Simulation summary

V6AlGa (Amm2) / DFT (LDA) (remark: doubtful: it includes the strain energy of another functional's geometry) / ΔHf -0.2 eV atom⁻¹
IrNi2Si4 (R-3m, no. 166) / DFT-PBEsol / mean atomic volume 13 A^3/atom
CaHfPb2O6 (P4mm) / SevenNet-l3i5 (machine-learned potential) (remark: without LO-TO splitting) / highest-frequency Γ mode without LO–TO splitting 698 cm-1
Co3PtCu (R3m, no. 160), at 2.5 GPa / DFT-r2SCAN / net spin moment 1.1 Bohr magnetons per atom
NaLaTi2O6 (P4/mmm, no. 123) / PBEsol+U (remark: doubtful) / hole eff. mass (directional harmonic avg.) 1.208 m_0
B2 SrO, at 15 GPa / DFT-HSE06 / calculated bandgap energy 4.3 eV; vs measured: SrO (Fm-3m) at ambient pressure: band gap 5.8 eV
Au8In2SnPbSb4 (Cmmm, no. 65) / SG4 / near-Fermi-level density of states (DOS, window half-width ≈ 0.4 eV) 0.433 states/eV per atom
MnCo3Pt2Ni2 (P-4m2, no. 115), at 8 GPa / DFT-r2SCAN / lattice parameter a 3.634 Å / cell length c 7.230 Å / mass per unit volume 12.86 g/cm^3 / avg. NN distance rNN 2.528 Å / shortest Co–X distance (X in the first shell) 2.504 Å / longest Co bond length in the first coordination shell 2.622 Å
rhombohedral LaGaO3 (R-3c), +3.6% shear strain between [0001] and [1-100] / DFT-HSE06 / effective mass of electrons 0.46 m_0
HfSnSe4 (P-3m1, no. 164), biaxially strained by -1% in the (0001) plane / DFT (LDA) / energy relative to the unstrained structure 2.304 meV atom⁻¹ / mean in-plane stress (negative in compression) -1.488 GPa
Na2Li4UO6 (P-3m1, no. 164) / r2SCAN+D3(BJ)-ATM (remark: doubtful) / effective mass of electrons 5.70 m_0
HfZrSbAs (P3m1, no. 156) / DFT-HSE06 (remark: doubtful: it includes the strain energy of another functional's geometry) / energy per atom referenced to the P-6m2 atomic arrangement 0.799 meV atom⁻¹
Rh4NiCu (P3m1, no. 156) / DFT-PBEsol / near-Fermi-level density of states (DOS, window half-width ≈ 0.2 eV) 1.502 states/eV per atom / spin polarization around the Fermi energy -8.29 % / highest spin moment of any atom 0.734 μ_B
Tl2SnCl6 (Fm-3m, no. 225), biaxially strained by +1.5% in the (001) plane / MS2 / mean atomic volume 28 A^3/atom; vs measured: unstrained Tl2SnCl6 (Fm-3m): volume 27.53 Å³/atom (diffraction)
Ni3AuSn2Sb (Cm, no. 8) / AM05 (remark: doubtful: it includes the strain energy of another functional's geometry) / ΔHf -0.2 eV atom⁻¹
Ti6IrNi (Pm-3) / DFT-r2SCAN / mass per unit volume 7.309 g/cm^3 / avg. NN distance rNN 2.521 Å / lattice parameter a 4.963 Å / mean Ni-site bond distance (CN = 12) 2.764 Å